DFT results

Crystal	Space group	System	Method	Atomic volume [A^3/atom]	measured
Ti$_{4}$La$_{4}$BaO$_{15}$	#158	-	DFT-r2SCAN	12.7	-
Ag$_{2}$GeSeS$_{2}$	#36	-	r²SCAN+rVV10	23.1	-
HoFe4Al8	I4/mmm	-	DFT-r2SCAN	14.5	-
Zn$_{4}$Ir$_{2}$Pr	#136	-	DFT-r2SCAN	17.1	-
Ag2ZnSnTe4	I-4	-	r²SCAN+rVV10	31.6	-
Cs$_{2}$SiS$_{3}$	#12	-	DFT-HSE06	34.5	-
Al$_{7}$PtCd$_{16}$Ag$_{8}$O$_{32}$	#8	-	DFT-r2SCAN	13.9	-
VGa$_{24}$In$_{7}$N$_{32}$	#215	-	DFT-r2SCAN	12.3	-
Sn$_{8}$AlPb$_{24}$Te$_{32}$	#8	spin polarisation off	r²SCAN+rVV10	33.7	-
BaK$_{4}$I$_{6}$	#167	-	r²SCAN+rVV10	44.8	-
Pd18Ge9F	P3	no spin	DFT-r2SCAN	15.0	-
As4S4	C2/c	-	r²SCAN+rVV10	25.1	volume = 25.08 Å³/atom (diffraction)
GaCu$_{3}$Li$_{2}$	#166	-	DFT-PBEsol	13.7	-
RbInTe	P63mc	-	r²SCAN+rVV10	40.3	-
Bi$_{3}$AsSe$_{3}$	#160	-	DFT-r2SCAN	29.7	-
hexagonal potassium hexafluorogermanate	#186	-	DFT-r2SCAN	14.5	K2GeF6 (P-3m1): volume = 14.13 Å³/atom (diffraction)
Pd$_{6}$LiAs	#139	-	DFT-r2SCAN	14.3	-
HeZr$_{3}$Ni$_{6}$Si$_{6}$	#2	spin polarisation off	DFT-r2SCAN	13.2	-
Si$_{2}$Se	#59	-	DFT-r2SCAN	23.0	-
Cd$_{2}$Hg$_{13}$	#166	-	DFT-r2SCAN	27.0	-
Co$_{4}$ThLa	#47	-	DFT-r2SCAN	19.2	-
IrNaGe	#62	-	DFT-r2SCAN	17.4	-
MoWO$_{6}$	#38	-	DFT-r2SCAN	14.1	-
VCa$_{5}$O$_{6}$	#12	-	DFT-r2SCAN	13.0	-